Computed values

compound & space group & case & functional & remark & electron affinity χ from a semilocal functional [eV] & ionization energy (IE) calculated with a semilocal XC functional [eV] & measured \\
\hline
Sr2Cu2CoO2Se2 & I4/mmm & (105) surface & r²SCAN+rVV10 & - & 2.72 & 4.04 & - \\
tetragonal AlBeInTe$_4$ (100) surface & I-4, #82 & - & r²SCAN+rVV10 & - & 4.63 & 5.98 & - \\
Zn4SeS3 & R3m & (11-20) surface & r²SCAN+rVV10 & - & 3.80 & 5.94 & - \\
monoclinic Ag$_2$GeHgS$_3$Te (110) surface & Cm, #8 & - & r²SCAN+rVV10 & about 0.7 eV more on a face of like energy & 4.94 & 5.17 & - \\
tetragonal AgAl$_3$As$_2$Se$_2$ (001) surface & P-4m2, #115 & - & r²SCAN+rVV10 & - & 3.40 & 5.06 & - \\
orthorhombic GaO$_6$Sm$_3$ (110) surface & Cmc2$_1$, #36 & - & r2SCAN meta-GGA & 4f levels left out & 1.06 & 5.37 & - \\
monoclinic indium vanadate (110) surface & C2/m, #12 & - & r2SCAN meta-GGA & - & 3.61 & 7.09 & - \\
inverse spinel magnesium indium oxide (110) surface & Imma, #74 & - & r2SCAN meta-GGA & - & 4.20 & 6.22 & - \\
triclinic CaGeO$_5$Zr (110) surface & P-1, #2 & - & r²SCAN+rVV10 & - & 2.85 & 7.37 & - \\
tetragonal BF$_4$Ga (110) surface & I-42m, #121 & - & r²SCAN+rVV10 & - & 2.76 & 7.87 & - \\
tetragonal BaH$_5$La (110) surface & I4$_1$md, #109 & - & r2SCAN meta-GGA & a learned potential puts a cut that couldn't be used 0.11 J/m² lower; the crystal distorts in a learned potential & 2.11 & 4.18 & - \\
tetragonal AsHgLiO$_4$ (100) surface & I-4, #82 & - & r²SCAN+rVV10 & - & 5.89 & 8.01 & - \\
orthorhombic BrNZn$_2$ (011) surface & Pnma, #62 & - & r²SCAN+rVV10 & - & 4.36 & 6.91 & - \\
Cs2CuNbSe4 & Fddd & (001) surface & r²SCAN+rVV10 & - & 2.49 & 4.37 & - \\
Ba(BrO3)2 & Fdd2 & (110) surface & r²SCAN+rVV10 & - & 2.36 & 7.26 & - \\
Ag2ZnSiTeS3 & Cm & (110) surface & r²SCAN+rVV10 & from the mean of two faces 0.7 eV apart; about 0.6 eV more on a face of like energy & 4.27 & 5.30 & - \\
SrPO3F & P21/c & (001) surface & r2SCAN meta-GGA & about 0.5 eV less on a face of like energy & 1.29 & 7.50 & - \\
yavapaiite-type BaGe(PO4)2 & C2/m & (11-2) surface & r²SCAN+rVV10 & - & 2.79 & 8.16 & - \\
H10B2N2 & Pc & (010) surface & r2SCAN meta-GGA & - & -0.51 & 6.12 & - \\
tetragonal CdMgSe$_4$Zn$_2$ (110) surface & I-42m, #121 & - & r²SCAN+rVV10 & from the mean of two faces 0.3 eV apart & 4.21 & 6.12 & - \\
ilmenite-type calcium stannate (0001) surface & - & - & r2SCAN meta-GGA & - & 0.61 & 4.46 & CaSnO3 (Pnma): ionisation energy 8.207 eV (film, 17 nm, in situ UPS) \\
Ca3Zr2O7 & Cmcm & (100) surface & r²SCAN+rVV10 & about 1.8 eV more on a face of like energy; the crystal distorts in a learned potential & 0.85 & 4.90 & - \\
triclinic O$_7$Si$_2$Sn$_2$ (010) surface & P-1, #2 & - & r2SCAN meta-GGA & - & 3.15 & 6.41 & - \\
rhombohedral AgAl$_3$Cs$_2$F$_{12}$ (01-12) surface & R-3m, #166 & - & r²SCAN+rVV10 & from the mean of two faces 0.6 eV apart; about 0.3 eV less on a face of like energy; a learned potential puts a cut that couldn't be used 0.06 J/m² lower & 2.21 & 6.45 & - \\
orthorhombic InO$_3$Sm (121) surface & - & - & r2SCAN meta-GGA & 4f levels left out & 3.30 & 6.73 & - \\
monoclinic CdPSb (001) surface & C2, #5 & - & r²SCAN+rVV10 & - & 3.76 & 4.19 & - \\
double perovskite BiLaO$_6$Sr$_2$ (11-3) surface & - & - & r²SCAN+rVV10 & about 0.8 eV less on a face of like energy & 3.24 & 5.78 & - \\
orthorhombic CdGaNO (010) surface & Pca2$_1$, #29 & - & r²SCAN+rVV10 & - & 4.28 & 5.13 & - \\
Mg2GaCr3S8 & R-3m & (01-12) surface & r²SCAN+rVV10 & - & 4.84 & 6.66 & - \\
chalcopyrite copper aluminum ditelluride (110) surface & - & - & r²SCAN+rVV10 & - & 3.31 & 4.98 & - \\
alpha-zinc metaphosphate (110) surface & - & - & r²SCAN+rVV10 & - & 2.47 & 8.18 & - \\
HoMnO4 & I41/amd & (100) surface & r²SCAN+rVV10 & 4f levels left out & 5.16 & 6.59 & - \\